Task: estimate the r2SCAN+rVV10 result for KSr3N8 [P4/nmm].
Answer: E_form -0.60 eV/atom

Q: What does a Pourbaix diagram (r2SCAN, with tabulated energies of ions and oxides) give for TcW₇TaLu₁₅O₄₈ [P1, No. 1] (pH: 7)?
A: The Pourbaix decomposition energy at pH 7 and 1.23 V is 0.06 eV/atom, the atomic fraction lost to dissolution or gas evolution at pH 7 and 1.23 V (excluding O and H) is 92 % and the V(O-containing solid products)/V(parent) at pH 7, E = 1.23 V is 0.1.

Q: What does r²SCAN give for Gd2MgZrO6 [P21/c]?
A: The lowest zone-center optical phonon frequency is 79 cm⁻¹.

Q: What does r²SCAN give for ZnCu₄Ni₇ [P6₃, No. 173]?
A: The atomic volume is 11.0 Å³/atom.

Task: estimate the a learned potential, quasi-harmonic to first order, on a structure that the potential relaxed and DFT didn't result for Ru₅Hf₄Si [R3̄m, No. 166].
Answer: axial thermal expansivity (1/c)(dc/dT) at 300 K from an ML potential 5.8 ×10⁻⁶ K⁻¹

Q: What does r²SCAN give for Bi₂Pd [Pa3̄, No. 205]?
A: The theoretical density is 11.21 g/cm^3, the energy relative to competing phases is 28 meV atom⁻¹, the cohesive energy per atom is 3.07 eV/atom and the N(E_F) is 0.37 per eV per atom.
Experimentally, Bi2Pd (froodite, C2/m) has a density of 11.5 g/cm³ (synthetic, measured).

Q: What does G0W0@r2SCAN (with r2SCAN's spin-orbit coupling added) give for La2Y2O4TeF2 [I4/mmm]?
A: The calculated lowest direct G₀W₀ quasiparticle gap including SOC is 3.54 eV and the calculated offset of the smallest direct gap above the band gap in G0W0 with SOC is 0.07 eV.

Q: What does GGA-PBEsol give for the (213) Bi₈Ag₇CsF₃₂ surface [I4/mmm, No. 139] (remark: perhaps lowered by a distortion)?
A: The E_surf is 0.31 J m⁻².